Simulation summary

1. zincblende mercuric selenide in F-43m, cubic: DFT-LDA mean atomic volume 27.6 Å³/atom [experiment: volume = 28.07 Å³/atom (diffraction)]
2. TiMoS4 in R3m, rhombohedral: r2SCAN+D3(BJ) mean atomic volume 18.3 Å³/atom
3. Fr2MnCl6 in Fm-3m: DFT (PBEsol) Poisson's ratio (Voigt–Reuss–Hill average) 0.282, v_L (polycrystal) 2.084 km s⁻¹, v_t (polycrystal) 1.148 km s⁻¹, Debye temperature derived from elastic moduli 122.2 K
4. MgRhZn in P-62m, hexagonal: BLYP mean atomic volume 17.1 Å³/atom
5. Ti2Ni in I4/mmm, tetragonal: DFT (PBEsol) DOS within ~0.2 eV of E_F 0.762 states/eV per atom, Fermi velocity averaged over the Fermi surface 3.392 10⁵ m/s
6. InAl2N3 in P3m1: GLLB-SC theoretical bandgap 2.35 eV
7. PbS (lead(II) sulfide) in P21/m, monoclinic, 1.5 GPa: HSE06 hybrid DFT softest optical mode frequency at q = 0 (negative if unstable) 33.77 cm^-1
8. ZnHfO3 in R3c, rhombohedral: DFT (PBEsol) B_0 180 GPa
9. TiAg5 in P-62m, hexagonal, at the lattice parameters of ScAg5: SOGGA11 DOS within ~0.2 eV of E_F 0.912 states/eV per atom
10. Ta2O5 (tantala) in Cmmm, orthorhombic, 6 GPa: SevenNet-0 (machine-learned potential) mean atomic volume 13.8 Å³/atom [experiment: Ta2O5 (Pmmm) at ambient pressure: volume = 12.73 Å³/atom (diffraction)]
11. Ca4AsSe2Cl in I4/mmm, tetragonal: r2SCAN meta-GGA static dielectric constant 11.9
12. L10 CrPt: r2SCAN meta-GGA magnetic moment per atom 0.00 μ_B/atom
13. Ta2ZrMoP4 in Pmm2: DFT (PBEsol) (remark: without LO-TO splitting) maximum zone-center phonon frequency (no LO-TO splitting) 387 cm^-1
14. AgAlTe2 (silver aluminium telluride) in I-42d, tetragonal, 2 GPa: r2SCAN meta-GGA (remark: without LO-TO splitting) maximum zone-center phonon frequency (no LO-TO splitting) 328 cm^-1
15. NiCo2In3 in P4/mmm, tetragonal: r2SCAN meta-GGA magnetic moment per atom 0.32 μ_B/atom
16. Co2SbAsS2 in P21, monoclinic, ε = +3% along [001], all other strain components zero: PET-OMat-S+D3(BJ) (machine-learned potential) strain energy per atom 11.54 meV atom⁻¹, uniaxial stress (tension positive) 7.949 GPa
17. Sn3Si2 in Imm2, orthorhombic, under uniaxial strain of -1% in the [010] direction: SevenNet-l3i5 (machine-learned potential) strain energy per atom 0.525 meV atom⁻¹, uniaxial stress (tension positive) -0.579 GPa
18. α-tungsten(VI) oxide in P4/ncc, tetragonal, under uniaxial strain of +1.5% in the [110] direction: PET-OMAD-S (machine-learned potential) mean atomic volume 13.9 Å³/atom [experiment: unstrained WO3 (P4/ncc): volume = 13.74 Å³/atom (diffraction)]
19. RbHCl2 in I4/mcm, tetragonal: DFT-LDA shear modulus (VRH average) 9.62 GPa, Hill Young's modulus E_H 24.94 GPa, C11 34.32 GPa, C12 18.48 GPa, C13 14.03 GPa, C33 25.74 GPa
20. Na2InAsIBr5 in P1, triclinic: PET-MAD-S 1.6 (machine-learned potential) shear modulus (VRH average) 6.46 GPa, Hill Young's modulus E_H 17.14 GPa, Poisson's ratio (Voigt–Reuss–Hill average) 0.328, v_L (polycrystal) 2.553 km s⁻¹, v_t (polycrystal) 1.293 km s⁻¹, Debye temperature derived from elastic moduli 134.8 K
21. HgZnSSe in R3m, rhombohedral, -1.5% equibiaxial strain in (0001), other strain components zero: r2SCAN meta-GGA strain energy per atom 4.590 meV atom⁻¹, average in-plane stress (σ_xx + σ_yy)/2 (tensile > 0) -2.079 GPa
22. SeAs2O6F2 in P-3: BEEF-vdW CBM effective mass 0.80 m0
23. ScHfN2 in P63/mmc, hexagonal: r2SCAN meta-GGA electrical resistivity at 300 K 19.9 uOhm cm
24. TiCuAl3 in I4mm: DFT (PBEsol) softest optical mode frequency at q = 0 (negative if unstable) 120.0 cm^-1
25. Cs2MgI2Br2 in I4/mmm, tetragonal: DFT-LDA harmonic mean of the directional hole effective masses 1.495 m0
26. GeHf3C3Sn in Pmm2, orthorhombic: HSE06 hybrid DFT theoretical bandgap 0.00 eV
27. Ba3MgO in Pm-3m, cubic, +2% equibiaxial strain in (001): SCAN mean atomic volume 35.1 Å³/atom
28. MgHg3S2Te2 in Pm, +1.6% biaxial strain in the (001) plane: MN15 theoretical bandgap 1.54 eV
29. Mo2Ru4AgAl in R-3m, rhombohedral, at the lattice parameters of Mo2Ru4CuAl: HSE06 hybrid DFT theoretical bandgap 0.00 eV
30. Ga5N2PAs2 in Cm: PET-OMat-S (machine-learned potential) B_0 88 GPa
31. LaAu2Cu2 in I4/mmm, tetragonal: DFT (PBEsol) in-plane ρ_0 × λ (⊥ c) 14.64 10⁻¹⁶ Ω m², ρ_0 × λ (∥ c) 13.19 10⁻¹⁶ Ω m², Poisson's ratio (Voigt–Reuss–Hill average) 0.448, v_L (polycrystal) 3.271 km s⁻¹, v_t (polycrystal) 1.007 km s⁻¹, Debye temperature derived from elastic moduli 127.6 K
32. HfZnAl2 in P4/mmm: r2SCAN meta-GGA lattice parameter a 4.042 Å, c-axis length 4.002 Å, mass density 7.565 g/cc, average nearest-neighbour interatomic distance 2.844 Å